Calculations on TaGe in F4̄3m with GGA-PBE yield a volume per atom of 25.1 Å^3/atom. With GGA-PBE, we obtain for Li₂MnF₆ in P3̄1c (under uniaxial strain of +1.5% in the [0001] direction) a maximum site-projected spin moment of 2.719 μB, a strain energy per atom of 0.151 meV atom⁻¹ and a uniaxial stress (tension positive) of 0.822 GPa. Calculations on RbScO₂ in P6₃/mmc (-1.5% biaxial strain parallel to (0001)) with PET-MAD-S 1.6 (machine-learned potential) yield a volume per atom of 14.3 Å^3/atom. When unstrained RbScO2 (P63/mmc) is measured, the volume is 14.63 Å³/atom (diffraction). Calculations on CuPt-ordered GaP₀.₅As₀.₅ in R3m (under uniaxial strain of +1% in the [112̄0] direction) with HSE06@PBE yield a calculated minimum direct band gap of 1.425 eV. In the lab, GaP0.5As0.5 (alloy, F-43m) shows a smallest direct gap of 2.04 eV (polycrystal, 1e+17 carriers per cm³, 300 K, electroreflectance). Calculations on VPbS₂ in P6₃/mmc with PET-MAD-S 1.6 (machine-learned potential) yield a volume per atom of 20.2 Å^3/atom. With TPSS, we obtain for LaRu2Ge2 in I4/mmm a density of electronic states g(E) within roughly 0.2 eV on either side of the Fermi level of 0.475 states/eV per atom. Calculations on Ga₃Al₃N₅Sb in P3m1 with PET-OMat-S (machine-learned potential) yield a second-order elastic constant C11 of 244.6 GPa, a second-order elastic constant C12 of 89.97 GPa, a second-order elastic constant C13 of 27.42 GPa, a second-order elastic constant C33 of 80.72 GPa and a second-order elastic constant C44 of -299.6 GPa. Calculations on TaSiC₂ in P3m1 (P3m1 chemical order, 38% hetero-pairs) with GGA-PBE yield a volume per atom of 12.5 Å^3/atom. With GGA-PBE, we obtain for Al₃PAs₂ in Imm2 (under 1.5 GPa) (remark: without LO-TO splitting) a maximum zone-center phonon frequency (no LO-TO splitting) of 420 cm-1. With HSE06@PBE, we obtain for ordered Ga₀.₇₅Al₀.₂₅As in Cm (-0.5% biaxial strain parallel to (001)) a calculated minimum direct band gap of 1.522 eV. Measurements on Ga0.75Al0.25As (alloy, F-43m) find a band gap of 1.81 eV (film, 300 K, direct, reflectivity). Calculations on OsRh₃B₈ in Amm2 with SevenNet-l3i5 (machine-learned potential) yield a volume per atom of 9.3 Å^3/atom. With PET-OMat-S (machine-learned potential), we obtain for RuIrNi₂Al₅ in Pmm2 a volume per atom of 16.0 Å^3/atom. Calculations on KLiCu₂Te₂ in P3̄m1 with GGA-PBE yield a lowest optical phonon frequency at Γ (imaginary shown as negative) of 27.59 cm-1. Calculations on CoGa₃ in P4₂/mnm (under uniaxial strain of -0.5% in the [001] direction) with r²SCAN (remark: doubtful: the average over energy may be far from the value at the Fermi level itself, and can even change the other way) yield a density of electronic states g(E) within roughly 0.4 eV on either side of the Fermi level of 0.307 states/eV per atom. With r²SCAN, we obtain for Ta2Nb3N5 in P-6m2 (-0.75% biaxial strain in the (0001) plane) (remark: without LO-TO splitting) a maximum zone-center phonon frequency (no LO-TO splitting) of 638 cm-1. Calculations on Ga₃PSb₂ in Imm2 with PET-OMat-S (machine-learned potential) yield an E_form of -0.20 eV per atom.